Simulation summary

compound & symmetry & functional & result & experiment \\
\hline
cubic RuRbO$_{3}$ & Pm$\bar{3}$m, #221 & r2SCAN+rVV10 & calculated band gap 0.2 eV & - \\
monoclinic ZnSi$_{4}$P$_{4}$Br$_{2}$ & Pm, #6 & HSE06 & calculated least direct gap 0.88 eV & - \\
trigonal Ca$_{3}$N$_{2}$ & P$\bar{3}$m1, #164 & r²SCAN & formation energy -0.9 eV per atom & Ca3N2 (Ia-3): formation enthalpy = -0.911 eV/atom (298 K) \\
orthorhombic Hf$_{3}$CeN$_{5}$ & Cmcm, #63 & PBE & shear modulus 129 GPa; Young's modulus 319 GPa & - \\
YPtSb & P63mc & r²SCAN & net magnetic moment 0.0 μB per atom & - \\
YRu2 & Fd-3m & r²SCAN & density 9.12 g/cm³; energy above competing phases 27 meV/atom; cohesive energy 5.86 eV/atom; states at Fermi level 0.86 per eV per atom & - \\
orthorhombic GdNaSiS$_{4}$ & Pnma, #62 & HSE06 & formation energy -1.5 eV per atom & - \\
Ba2Mn2Sb2O & P63/mmc & r2SCAN+rVV10 & spin polarisation of a current along its best direction 0.0 %; largest altermagnetic splitting 0.00 eV; mean altermagnetic splitting 0.000 eV; lead of the best altermagnetic order over the best other -40.7 meV per magnetic atom & - \\
rhombohedral Ru$_{2}$NaRbO$_{6}$ & R3, #146 & r²SCAN & formation energy -1.4 eV per atom & - \\
trigonal MoTe$_{2}$ & P31m, #157 & r2SCAN+D4 & calculated band gap 0.0 eV & MoTe2 (2H, P63/mmc): band gap = 0.88 eV (300 K, infrared measurement at ambient conditions) \\
trigonal CuAs$_{2}$O$_{6}$ & P$\bar{3}$1m, #162 & PBEsol & formation energy -1.1 eV per atom & - \\
triclinic CrMnTlO$_{4}$ & P1, #1 & r2SCAN+rVV10 & shear modulus 29 GPa; Young's modulus 73 GPa & - \\
tetragonal Co$_{2}$MnTa & P4/mmm, #123 & r²SCAN & largest atomic moment 3.57 μB; magnetisation 1.31 T; size of the spin polarisation at Fermi level 70 %; lead of parallel spins over the best other order 13 meV per magnetic atom & - \\
TcMn6Ir6 & Immm & r²SCAN & net magnetic moment 0.0 μB per atom & - \\
monoclinic U$_{10}$Si$_{9}$ & C2/m, #12 & r²SCAN & formation energy -0.3 eV per atom & - \\
SrIrIn4 & Pmma & r²SCAN & volume 24 Å³ per atom & - \\
Pt2C2O2Cl3 & Cm & r2SCAN+D4 & volume 20 Å³ per atom & - \\
rhombohedral PbSe & R$\bar{3}$, #148 & an optimally tuned hybrid (PBE-based, with a spin-orbit correction) & calculated excess of the least direct gap over the band gap, by the optimally tuned hybrid 0.09 eV & - \\
FeOCl2 & P1 & r2SCAN+U & density 2.65 g/cm³; energy above competing phases -8 meV/atom & - \\
monoclinic RhLiCl$_{4}$ & P2/c, #13 & r²SCAN & volume 20 Å³ per atom & - \\
Cs2RhTlH6 & Fm-3m & r²SCAN & net magnetic moment 0.0 μB per atom & - \\
Cs2LiLaBi2 & P42/nmc & r²SCAN & density 5.25 g/cm³; energy above competing phases 2 meV/atom; cohesive energy 2.72 eV/atom & - \\
ScW7 & Im-3m & r²SCAN & net magnetic moment 0.0 μB per atom & - \\
cubic Al$_{2}$NiLi & Fm$\bar{3}$m, #225 & r²SCAN & volume 12 Å³ per atom & - \\
trigonal Li$_{5}$SCl$_{3}$ & P3m1, #156 & r2SCAN+rVV10 & net magnetic moment 0.0 μB per atom & - \\
rhombohedral AlBiSr$_{2}$O$_{6}$ & R$\bar{3}$, #148 & r²SCAN & density 6.72 g/cm³; energy above competing phases 22 meV/atom; cohesive energy 5.13 eV/atom & - \\
monoclinic YbNa$_{3}$F$_{6}$ & P2$_{1}$/c, #14 & r²SCAN & formation energy -3.4 eV per atom & - \\
monoclinic sodium cobalt silicate & - & r2SCAN+rVV10 & net magnetic moment 0.0 μB per atom & - \\
Hg2MoSe2 & P3m1 & HSEsol & formation energy -0.4 eV per atom & - \\
orthorhombic PtCs$_{2}$P$_{2}$ & Cmcm, #63 & HSE06, on r2SCAN+rVV10's cells & HSE06 gap's slope with pressure -203.2 meV per GPa & - \\
monoclinic Al$_{2}$SiO$_{2}$N$_{2}$ & P2$_{1}$/m, #11 & r²SCAN & formation energy -2.2 eV per atom & - \\
monoclinic HfNa$_{3}$F$_{7}$ & Cm, #8 & HSE06 & calculated band gap 8.4 eV & - \\